* C5H8S2 (space group P2_1/c): r2SCAN+rVV10 cell volume per atom 10 Å3/atom [experimental value: volume = 10.20 Å³/atom (173 K, diffraction)]
* Tl2CrPu3O12 (space group C2/m): DFT-r2SCAN cell volume per atom 17 Å3/atom
* BaAg2SiSe3S (space group Cm): r2SCAN+rVV10 cell volume per atom 25 Å3/atom
* Rh5Ga4Al (space group P4/mmm): DFT-r2SCAN cell volume per atom 13 Å3/atom